Formula	Space group	System	Functional	Remark	Result	experiment
magnesium mercury zinc telluride MgHgZnTe3	P3m1, trigonal	neutral Cu in an interstitial position (Cu_{i}), 24-atom supercell, referenced to the pure elements	DFT (PBEsol)	doubtful	E_f 1.3 eV	-
titanium molybdenum nitride Ti5MoN6	C2/m, monoclinic	(100) face, 8.9 Å thick film	BLYP	-	D(E) averaged from about 0.2 eV below to about 0.2 eV above E_F 0.512 states/eV per atom	-
C2Ge3Si3Sn2	P1, triclinic	substitutional B impurity at the C site (BC) (next to 1 Si), 1 in every 6 substituted	DFT (PBE)	-	D(E) averaged from about 0.4 eV below to about 0.4 eV above E_F 0.120 states/eV per atom	-
GaAlO3	R-3	(10-11) surface, 12.2 Å film	DFT-LDA	-	calculated E_g 2.4 eV	GaAlO3 (alloy, R-3c): band gap = 6.45 eV (film, XPS energy-loss onset)
SnO2	P3221	(0001) surface, 6.3 Å film	DFT (PBEsol)	-	ionization potential (IP) 7.8 eV	SnO2 (P42/mnm): ionisation energy = 8.6 eV
cadmium aluminate	I41/amd, tetragonal	substitutional Tl impurity at the Cd site (TlCd), 1 in every 4 substituted	r²SCAN+D3(BJ)	doubtful: it includes the strain energy of another functional's geometry	substitution energy E_sub 2.6 eV	-
magnesium cadmium zinc oxide Mg3CdZn2O6	P3m1, trigonal	-	DFT (PBEsol)	-	calculated max. energy gap near E_F 0.971 eV; calculated E_gap (HOMO-LUMO) 0.971 eV	-
KRb3NiHgO4	Amm2	-	DFT (PBE)	-	bulk modulus K 24 GPa	-
Ta3WMo2 intermetallic	Amm2, orthorhombic	neutral vacant Ta site (VTa) (next to 2 Mo, 4 Ta and 2 W), 36-atom supercell, referenced to the pure elements	PET-MAD-S 1.6 (machine-learned potential)	-	E_f 3.4 eV	-
Sn2AsBr	Pmn21	-	rev-vdW-DF2	without LO-TO splitting	maximum zone-center phonon frequency (no LO-TO splitting) 209 cm-1	-
Al2As2Ga2NP	Cm, monoclinic	-	MACE-MPA-0 (machine-learned potential)	-	mean atomic volume 19 A^3/atom	-
O4SiSn	Cmmm, orthorhombic	substitutional N impurity at the O site (NO) (4-fold site), biaxial ε_∥ = +3% on (010) ≡ {110}_tet, 12.5% N	r²SCAN+D3(BJ)	-	total spin moment per cell 1 μB; maximum spin magnetic moment on a single atom 0.343 μB	-
tin germanide SnGe	F-43m, cubic	substitutional Ga impurity at the Sn site (GaSn), 1 in every 16 substituted	DFT-LDA	doubtful: it includes the strain energy of another functional's geometry	substitution energy E_sub 0.0 eV	-
cesium silver indium chloride double perovskite	Fm-3m, cubic	-	PET-OMAD-S (machine-learned potential)	-	polycrystalline longitudinal sound velocity 3.396 km s⁻¹; transverse sound velocity v_t of the polycrystalline aggregate 1.709 km s⁻¹; Debye temperature from elastic constants 187.9 K	-
YNbO4	P2/c	(001) surface, 5.3 Å film	DFT (PBEsol)	-	surface energy σ 0.9 J m⁻²	-
SiGe3	Imm2	-	DFT (PBE)	-	mean atomic volume 23 A^3/atom	-